Computed values

formula, space group, system, method, remark, result, measured
Zr3CN, -, "slab model of the (0001) surface, ≈10 Å thick, C → O substitution at the outermost C sites", PBE, -, work function 4.12 eV, -
MnB2, "P6/mmm, No. 191", "neutral O interstitial (O_i), 24-atom simulation cell", PBEsol, -, maximum displacement of a host atom from its unrelaxed position 0.570 Å, -
tetragonal perovskite BaTiO3, -, "neutral Ti vacancy defect (VTi), 40-atom simulation cell", PBEsol, -, average outward relaxation of the first-neighbor shell around the defect 0.170 Å; maximum displacement of a host atom from its unrelaxed position 0.227 Å, -
WN, P63mc, "(10-10) surface, 7.6 Å film", LDA, -, DOS near EF (about ±0.4 eV) 0.576 states/eV per atom, -
MgAlInTiN4, P3m1, "neutral N vacancy (next to 1 Al, 1 In and 3 Mg), 32-atom cell", PBE, doubtful, net spin magnetisation per cell 0.042 μ_B; largest local magnetic moment (spin contribution) 0.013 μ_B, -
β-WP2, -, "(010) surface plane, d_slab = 16.8 Å", LDA, doubtful: it includes the strain energy of another functional's geometry, specific surface energy 1.83 J m⁻², -
ZrO2, -, "slab model of the (100) surface, ≈9 Å thick, Zr → Ti substitution at the outermost Zr sites", PBE, -, average distance from each atom to its closest neighbor 1.977 Å; distance between the outermost atomic planes 7.198 Å; separation between a replacement atom and the closest atom in the rest of the thin film 1.863 Å, -
InGaAl2P3As, "Cm, No. 8", -, PBE, -, theoretical density 3.703 g cm⁻³; average distance from each atom to its closest neighbor 2.424 Å; lattice parameter a 13.30 Å; unit cell dimension b 3.998 Å; lattice constant c 6.960 Å; lattice angle β of the conventional cell 100.0 °, -
Fe3Co2Ni, P4/mmm, -, PBEsol, -, DOS near EF (about ±0.4 eV) 1.025 states/eV per atom; spin polarisation in the vicinity of the Fermi level -68.75 %; largest local magnetic moment (spin contribution) 2.787 μ_B, -
LiAlSi, "P4/nmm, No. 129", "(001) surface plane, d_slab = 19.9 Å", rev-vdW-DF2, -, calculated energy band gap 0.00 eV, -
Mg2CdO3, "C2/m, No. 12", -, PBEsol, -, lattice parameter a 13.59 Å; unit cell dimension b 3.096 Å; lattice constant c 6.262 Å; theoretical density 5.425 g cm⁻³; average distance from each atom to its closest neighbor 2.128 Å; lattice angle β of the conventional cell 103.8 °, -
KCrP2S7, "C2, No. 5", "neutral interstitial S (S_i), 33-atom simulation cell", PBEsol, -, net spin magnetisation per cell 9 μ_B; largest local magnetic moment (spin contribution) 2.771 μ_B, -
HfSnSi2O8, "I-4m2, No. 119", -, PBEsol, -, static k value 11.8, -
NbMoTe4, "P-6m2, No. 187", "neutral interstitial Mo (Mo_i), 24-atom simulation cell", vdW-DF-cx, doubtful, DOS near EF (about ±0.4 eV) 0.356 states/eV per atom, -
Mo4SSe7, "Cm, No. 8", "ultrathin sheet, 2-layer-thick film", r²SCAN+rVV10, doubtful, EA 3.99 eV, -
SiO2, Fd-3m, -, SevenNet-0 (machine-learned potential), -, V/N 17.3 A^3/atom, volume = 15.04 Å³/atom (diffraction)
Sn2S3Se, "Imm2, No. 44", -, PBEsol, -, formation energy -0.42 eV/atom, -
InGaAlN3, P21, "(100) surface, 9.8 Å film", PET-OMat-S (machine-learned potential), -, specific surface energy 1.77 J m⁻², -
Mg3Cd3SeTe5, P3m1, "In substituting for Cd (site 2 of 3), 11.1% In", HSEsol, -, calculated widest band gap in the vicinity of the Fermi level 1.190 eV; calculated occupied-unoccupied gap 0.000 eV, -
Cd2STe, P3m1, "(11-20) surface, 8.6 Å film", HSE06, -, calculated energy band gap 2.47 eV, -
beta-Ge3N4, "P63/m, No. 176", "(0001) surface plane, d_slab = 7.7 Å", PBE+D3(BJ), doubtful: it includes the strain energy of another functional's geometry, specific surface energy 2.24 J m⁻², -
CaAg, "P4/mmm, No. 123", -, r2SCAN, -, V/N 25.1 A^3/atom, CaAg (Cmcm): volume = 27.22 Å³/atom (diffraction)
In2Ga3AlAs3P3, "P1, No. 1", -, rSCAN, doubtful: it includes the strain energy of another functional's geometry, formation energy referenced to the C2 phases of In2Ga3AlAs6 and In2Ga3AlP6 4.071 meV atom⁻¹, -
RuNiAl3, "I4mm, No. 107", "(110) surface plane, d_slab = 8.6 Å", PBEsol, -, work function 4.67 eV, -
zinc-blende CdSe, F-43m, "(110) surface, 4.3 Å film", HSE06@PBE, -, VBM depth below vacuum 6.25 eV, "CdSe (wurtzite, P63mc): ionisation energy = 6.62 eV ((110) face, photothreshold)"
Cu6GaSn, P-6m2, -, r²SCAN+rVV10, -, V/N 12.9 A^3/atom, -
SnGeS4, P2/m, -, PET-OMat-S+D3(BJ) (machine-learned potential), -, bulk modulus B 39 GPa, -
Si2GeSn, "R3m, No. 160", "neutral interstitial Si (Si_i), relative to the pure elements, supercell of 52 atoms", PET-OMat-S (machine-learned potential), -, E_form 2.50 eV, -
InNa3O2, Pmmm, "neutral O vacancy (next to 2 In and 4 Na), 24-atom cell, from the pure elements", PBE, -, E_form 1.40 eV, -
InGaO2, "R3m, No. 160", "ultrathin sheet, 3-layer-thick film", LDA, doubtful, VBM depth below vacuum 5.66 eV, -
Ti4TaNbRu6, Amm2, -, PBEsol, -, V/N 14.6 A^3/atom, -
KNaSb2O6, R3, "neutral Na vacancy, 40-atom cell, from the pure elements", PBE, -, E_form 4.62 eV, -